Simulation summary

Crystal & Symmetry & System & lab value & Functional & Remark & Result \\
\hline
PtPdSi2 & P21/m & -1% biaxial strain in the (001) plane & - & MACE-MPA-0 (machine-learned potential) & - & energy relative to the unstrained structure 2.172 meV per atom; average in-plane stress (tensile positive) -2.357 GPa \\
SnC & R3m & - & - & PBE & - & formation energy per atom 0.8 eV atom⁻¹ \\
SnGe$_3$Si$_8$ & P3m1 & -2.4% (0001) biaxial strain & - & GFN1-xTB (tight binding) & - & energy relative to the unstrained structure 13.63 meV per atom; average in-plane stress (tensile positive) -3.940 GPa \\
Se & Pbam & - & - & LDA+SOC & - & density of states within about 0.2 eV of the Fermi energy 0.471 states/eV per atom \\
SnSiO4 & P2 & -2.4% biaxial strain in the (100) plane & - & vdW-DF-cx & doubtful & hole effective mass m$_h$* harmonically averaged over directions 5.834 mₑ \\
Ru$_2$Nb$_3$N$_5$ & R$\bar{3}$m & external pressure of 12 GPa & - & LDA & - & density of states within about 0.2 eV of the Fermi energy 0.367 states/eV per atom \\
W7Mo & P-4m2 & -1% uniaxial strain along [110] & - & PBEsol & - & energy relative to the unstrained structure 1.665 meV per atom; longitudinal stress in uniaxial tension (+) or compression (−) -3.241 GPa \\
W$_3$MoSe$_8$ & Pmm2 & - & - & PBEsol & - & theoretical direct band gap 1.003 eV \\
TiTaCSn & P3m1 & - & - & PBEsol & - & density 8.322 g/cc; mean nearest-neighbor separation 2.321 angstrom; a-axis lattice constant 3.224 angstrom; lattice parameter c 15.94 angstrom; mean distance between the Ti site and its first-shell neighbors 2.789 angstrom \\
CsLaMoO$_5$ & P4/nmm & external pressure of 9 GPa & - & PBE & - & mean atomic volume 16 A^3/atom \\
GeSi$_7$ & Amm2 & +1% strain along the [001] axis, no transverse cell relaxation & - & PBEsol & - & theoretical VBM–CBM gap 0.4 eV \\
Hf$_2$Ti$_2$C$_3$N & R$\bar{3}$m & +3% strain applied along the [0001] axis & - & PBE & - & density of states within about 0.2 eV of the Fermi energy 0.159 states/eV per atom; energy relative to the unstrained structure 13.61 meV per atom; longitudinal stress in uniaxial tension (+) or compression (−) 13.03 GPa \\
SrSnO$_3$ & Imma & -4.5% (001) biaxial strain & - & PBEsol & - & first-shell Sr bond distance (max.) 2.545 angstrom; ε$_⊥$ (normal to the (001) plane) 3.110 % \\
NaMgAs & P4/nmm & - & volume = 23.18 Å³/atom (diffraction) & PBEsol & - & mean atomic volume 23 A^3/atom \\
Si$_3$C$_2$Ge & Imm2 & -1% (001) biaxial strain & - & PBE & - & theoretical VBM–CBM gap 0.0 eV \\
Hg$_6$S$_5$Se & P3m1 & - & - & LDA & - & formation energy per atom -0.2 eV atom⁻¹ \\
HfZr$_3$S$_8$ & P$\bar{4}$m2 & - & - & PBE & - & formation energy per atom -1.3 eV atom⁻¹ \\
Co$_2$PtAl & Pmmm & - & - & EAM (force field) & - & mean atomic volume 13 A^3/atom \\
Ge$_2$BiSbS$_5$ & Cm & -0.5% strain applied along the [001] axis & - & r²SCAN & - & a-axis lattice constant 12.37 angstrom; unit-cell parameter b 5.517 angstrom; lattice parameter c 8.650 angstrom; density 4.724 g/cc; mean nearest-neighbor separation 2.467 angstrom; shortest Ge–neighbor distance in the first coordination shell 2.348 angstrom \\
CsCu$_2$Br$_3$ & Cmcm & external pressure of 3 GPa & CsCu2Br3 (Cmcm) at ambient pressure: optical gap = 3.89 eV (powder, photoluminescence excitation peak at room temperature) & LDA & - & theoretical direct band gap 1.578 eV \\
KMgSb & P4/nmm & on the lattice of KMgBi & - & PBE & - & theoretical direct band gap 1.264 eV \\
NaYAsBr & R3m & - & - & LDA & - & a-axis lattice constant 4.123 angstrom; lattice parameter c 20.62 angstrom; density 4.378 g/cc; mean nearest-neighbor separation 2.841 angstrom; shortest Na–neighbor distance in the first coordination shell 2.873 angstrom; first-shell Na bond distance (max.) 3.137 angstrom \\
Cs$_2$SrV$_4$O$_{12}$ & P4/mmm & +3% strain applied along the [001] axis & - & MACE-MPA-0+D3(BJ) (machine-learned potential) & - & energy relative to the unstrained structure 3.145 meV per atom; longitudinal stress in uniaxial tension (+) or compression (−) 1.725 GPa \\
TiV3O6 & R3 & +1% biaxial strain in the (0001) plane & - & r²SCAN & - & N(E$_F$) 0.653 states/eV per atom; spin polarisation in the vicinity of the Fermi level -2.62 %; maximum local spin moment 1.570 μ_B \\
ilmenite NaBiO$_3$ & - & - & - & PBE0@PBE & - & theoretical direct band gap 3.417 eV \\
Ba$_2$Cu$_3$As$_2$O$_2$ & I4/mmm & - & - & PET-OMat-S (machine-learned potential) & - & mean atomic volume 19 A^3/atom \\
CoAuSi$_4$ & R$\bar{3}$m & +1.6% (10$\bar{1}$0) biaxial strain & - & PBE & - & theoretical VBM–CBM gap 0.0 eV \\
Na$_3$AgS$_2$ & Ibam & +1% biaxial (001) strain at constant perpendicular cell length & - & PBEsol & - & hole effective mass m$_h$* harmonically averaged over directions 1.259 mₑ; energy relative to the unstrained structure 0.721 meV per atom; average in-plane stress (tensile positive) 0.725 GPa \\
ErScAuGa & F-43m & - & - & PBEsol & - & density of states within about 0.2 eV of the Fermi energy 1.758 states/eV per atom; average Fermi velocity 1.518 10⁵ m/s; spin polarisation in the vicinity of the Fermi level -67.14 %; maximum local spin moment 2.498 μ_B \\
Hg$_2$GeSe$_4$ & I$\bar{4}$ & - & band gap = 1.17 eV (powder, UV-vis diffuse reflectance) & LDA & - & theoretical VBM–CBM gap 0.3 eV \\
Ba$_2$NbZrO$_6$ & P4/mmm & - & - & MACE-MPA-0 (machine-learned potential) & - & G$_H$ 76.98 GPa; aggregate Young's modulus Y (VRH) 197.5 GPa; elastic constant C$_{11}$ 284.8 GPa; elastic constant C$_{12}$ 84.89 GPa; elastic constant C$_{13}$ 86.01 GPa; elastic constant C$_{33}$ 279.1 GPa \\
Sn$_3$Ge$_3$Si$_6$N$_{16}$ & P1 & -1.5% (010) biaxial strain & - & PBEsol & - & mean atomic volume 12 A^3/atom \\